Calculated properties

Formula & Symmetry & Case & lab value & Theory & Result \\
\hline
Li₃SbSI₄ & P2₁ & - & - & r2SCAN+D4 & magnetic moment 0.00 μB per atom \\
NiAs-type CuSn & - & - & - & r2SCAN+rVV10 & top edge of the filled d states -2.75 eV \\
Cd₂P₂Se₆ & P3̄1c & - & Cd2P2Se6 (rhombohedral, R-3): density = 5.03 g/cm³ (experimental) & r2SCAN+rVV10 & density 5.07 g/cm³; energy above competing phases -87 meV/atom; cohesive energy 3.01 eV/atom \\
CaZn₂ intermetallic & Fd3̄m & - & - & DFT-r2SCAN & magnetic moment 0.00 μB per atom \\
manganese iron germanide Mn₈FeGe & P4/n & - & - & DFT-r2SCAN & calculated band gap 0.00 eV \\
chalcopyrite ZnSnN₂ & - & - & - & DFT-r2SCAN & volume 13.5 Å³ per atom \\
cesium platinum sulfide Cs₂Pt₃S₄ & Fmmm & - & - & G0W0 with spin-orbit coupling & calculated band gap 2.77 eV \\
CrSn₂ intermetallic & C2/c & no spin & - & DFT-PBE & shear modulus 60 GPa; Young's modulus 149 GPa \\
thallium strontium tantalum oxide TlSrTaO₄ & P4/nmm & - & - & DFT-HSE06 & volume 16.0 Å³ per atom \\
manganese oxide Mn₁₁O₁₆ & P2 & - & - & r2SCAN+U & calculated band gap 0.29 eV \\
La₂Y₃Sb₃As & P6₃/mcm & - & - & DFT-r2SCAN & formation energy -1.32 eV per atom \\
potassium cobalt iron oxide K₂CoFeO₄ & I4̄ & - & - & DFT-r2SCAN & density 3.55 g/cm³; energy above competing phases 8 meV/atom; cohesive energy 4.44 eV/atom \\
ordered Ga₀.₂₅Al₀.₇₅N & Pmn2₁ & - & - & DFT-r2SCAN & formation energy -1.39 eV per atom \\
ellisite (Tl₃AsS₃) & - & - & - & r2SCAN+rVV10 & formation energy -0.30 eV per atom \\
manganese tungsten oxide MnWO₄ & F4̄3m & - & MnWO4 (P2/c): volume = 11.50 Å³/atom (diffraction) & DFT-HSE06 & volume 27.7 Å³ per atom \\
cesium silver telluride Cs₃AgTe & P6₃/mmc & - & - & r2SCAN+rVV10 & magnetic moment 0.00 μB per atom \\